Simulation summary

Ir2SrSi2 [No. 139] by r2SCAN meta-GGA -> unit-cell parameter a 4.129 Å, c lattice constant 10.47 Å, ρ 9.829 g/cc, mean NN distance 2.565 Å, minimum nearest-neighbour distance 2.396 Å
AlRu2Nb [No. 225], Bi_{Nb} center, 25% Bi by r2SCAN meta-GGA -> unit-cell parameter a 6.191 Å, mean dopant–neighbour distance over the 8 closest atoms 2.704 Å, relative variation of the volume per atom 1.788 %
Sn4Rh6La [No. 187], Ir_{Rh} center (12-fold site), 1 in 18 by r2SCAN meta-GGA -> unit-cell parameter a 7.573 Å, c lattice constant 4.085 Å, mean dopant–neighbour distance over the 12 closest atoms 2.959 Å, relative variation of the volume per atom 0.074 %
Pt4Ti2HfSb4 [No. 121] by r2SCAN meta-GGA -> unit-cell parameter a 6.268 Å, c lattice constant 12.27 Å
MoFeLiO4Cl [No. 11] by r2SCAN meta-GGA -> unit-cell parameter a 5.057 Å, cell parameter along the b axis 6.838 Å, c lattice constant 7.026 Å
GaPtTi [No. 194], Hf_{Ti} center, 1 in 12 by r2SCAN meta-GGA -> unit-cell parameter a 4.384 Å, c lattice constant 5.541 Å, mean dopant–neighbour distance over the 14 closest atoms 2.906 Å, relative variation of the volume per atom 1.032 %
SrAg2GaSi [I4mm] by GGA-PBEsol -> unit-cell parameter a 4.441 Å, c lattice constant 10.31 Å, ρ 6.551 g/cc, mean NN distance 2.667 Å, minimum nearest-neighbour distance 2.435 Å
Fe6MgGe4 [No. 166] by GGA-PBEsol -> unit-cell parameter a 4.954 Å, c lattice constant 19.54 Å, ρ 7.794 g/cc, mean NN distance 2.443 Å, minimum nearest-neighbour distance 2.422 Å
CuBa2N2 [No. 139] by r2SCAN meta-GGA -> unit-cell parameter a 4.054 Å, c lattice constant 12.99 Å, ρ 5.697 g/cc, mean NN distance 2.175 Å, minimum nearest-neighbour distance 1.788 Å
TaTiSi [No. 157] by r2SCAN meta-GGA -> unit-cell parameter a 6.767 Å, c lattice constant 3.549 Å
La2FeAlO6 [C2/m], Cd substituting for Fe, 1 in 4 by HSE06 hybrid DFT (remark: not the ground state) -> unit-cell parameter a 9.561 Å, cell parameter along the b axis 5.453 Å, c lattice constant 5.518 Å, mean dopant–neighbour distance over the 6 closest atoms 2.193 Å, relative variation of the volume per atom 2.608 %
Ca3PClBr2 [P4/mmm] by HSE06 hybrid DFT -> unit-cell parameter a 5.787 Å, c lattice constant 5.905 Å, ρ 2.910 g/cc, mean NN distance 2.893 Å, mean separation ⟨d⟩ between bromine and its 4 closest neighbors 2.923 Å
CrLiKO4 [No. 82], Mo_{Cr} center, 1 in 4 by r2SCAN meta-GGA -> unit-cell parameter a 5.562 Å, c lattice constant 8.034 Å, mean dopant–neighbour distance over the 4 closest atoms 1.766 Å, relative variation of the volume per atom 2.116 %
BeSnPAs [I212121], In substituting for Sn, 1 in 10 by r2SCAN meta-GGA -> unit-cell parameter a 5.513 Å, cell parameter along the b axis 5.506 Å, c lattice constant 11.07 Å, mean dopant–neighbour distance over the 4 closest atoms 2.577 Å, relative variation of the volume per atom -0.155 %
antiperovskite Co4N, Mg_{Co} center (12-fold site), 3.12% Mg by GGA-PBEsol -> unit-cell parameter a 3.680 Å, mean dopant–neighbour distance over the 12 closest atoms 2.725 Å, relative variation of the volume per atom 0.813 %
Cd3Mg2S4Te [No. 119], Cu_{Mg} center, 25% Cu by r2SCAN meta-GGA -> unit-cell parameter a 4.199 Å, c lattice constant 28.76 Å, mean dopant–neighbour distance over the 4 closest atoms 2.330 Å, relative variation of the volume per atom -2.340 %
thiospinel FeLu2S4 by GGA-PBEsol -> unit-cell parameter a 10.63 Å; vs measured: a = 10.807 Å (diffraction)
Pt2Zr2S3Se5 [No. 6] by r²SCAN+rVV10 -> unit-cell parameter a 6.387 Å, cell parameter along the b axis 3.689 Å, c lattice constant 11.44 Å, ρ 6.555 g/cc, mean NN distance 2.533 Å, cell angle beta (conventional cell) 90.03 °
Rh3CaO4 [No. 223] by r2SCAN meta-GGA -> unit-cell parameter a 5.682 Å
CoPd2Ni4 [R3m] by GGA-PBEsol -> unit-cell parameter a 2.575 Å, c lattice constant 43.14 Å
Ag2CO3 [No. 11] by r2SCAN meta-GGA -> unit-cell parameter a 3.180 Å, cell parameter along the b axis 9.643 Å, c lattice constant 4.903 Å, cell angle beta (conventional cell) 93.59 °; vs measured: a = 4.852, b = 9.553, c = 3.255 Å (diffraction structure refinement, on the paper's own axes)
Co2B [I4/mcm] by r2SCAN meta-GGA -> unit-cell parameter a 4.920 Å, c lattice constant 4.261 Å, ρ 8.286 g/cc, mean NN distance 2.116 Å, mean separation ⟨d⟩ between boron and its 10 closest neighbors 2.119 Å; vs measured: a = 5.016, c = 4.22 Å (CuAl2 type, X-ray powder diffraction), density = 8100 kg/m³
Mn2La3Sb3O14 [No. 166], In_{Mn} center (8-fold site), 1 in 4 by r2SCAN meta-GGA -> unit-cell parameter a 7.584 Å, c lattice constant 17.91 Å, mean dopant–neighbour distance over the 2 closest atoms 2.139 Å, relative variation of the volume per atom 1.251 %
Ge-III, Ag_{Ge} center (site 1 of 2), 1 in 48 by r2SCAN meta-GGA -> unit-cell parameter a 5.969 Å, c lattice constant 7.103 Å, mean dopant–neighbour distance over the 4 closest atoms 2.561 Å, relative variation of the volume per atom 0.518 %